| Compound | Symmetry | Functional | Cell volume per atom [A^3/atom] | experiment |
|---|---|---|---|---|
| In$_{3}$Ti$_{2}$N$_{5}$ | P$\bar{3}$, #147 | r2SCAN meta-GGA | 13.2 | - |
| CuMoO$_{3}$ | P$\bar{1}$, #2 | r2SCAN meta-GGA | 13.2 | - |
| Ta$_{3}$SiBi$_{2}$ | C2, #5 | r²SCAN+rVV10 | 23.0 | - |
| CaMgTe$_{2}$ | R$\bar{3}$m, #166 | r²SCAN+rVV10 | 28.9 | - |
| K$_{3}$Ag$_{3}$As$_{2}$ | R$\bar{3}$m, #166 | r²SCAN+rVV10 | 26.8 | volume = 27.64 Å³/atom (diffraction) |
| Na$_{2}$MgSc$_{2}$Te$_{5}$ | P3m1, #156 | r2SCAN meta-GGA | 28.8 | - |
| BiTiSiO$_{5}$ | C2/c, #15 | r²SCAN+U+rVV10 | 12.1 | - |
| NaFe$_{5}$O$_{8}$ | P4$_{3}$32, #212 | r²SCAN+U | 10.8 | - |